Calculated properties

Formula & Symmetry & Functional & Volume [A^3/atom] & experimental value \\
\hline
Bi$_2$In$_2$Se$_5$ & #160 & r2SCAN+rVV10 & 29.3 & - \\
ZrSnTe & I4/mmm & r2SCAN+rVV10 & 29.0 & - \\
KCo2P2 & I4/mmm & DFT (r2SCAN) & 17.4 & - \\
Zn$_2$Sn$_2$SbP$_3$ & #17 & DFT (r2SCAN) & 24.6 & - \\
Ba3FeTa2O9 & P-3m1 & r2SCAN+U & 13.9 & - \\
SrLaCd & #139 & DFT (r2SCAN) & 37.8 & - \\
Mg$_3$SeS$_2$ & #9 & r2SCAN+rVV10 & 23.5 & - \\
Cd(C$_5$H$_3$O$_2$N$_2$)(N$_3$) & #14 & r2SCAN+D4 & 11.7 & volume = 11.88 Å³/atom (293 K, diffraction) \\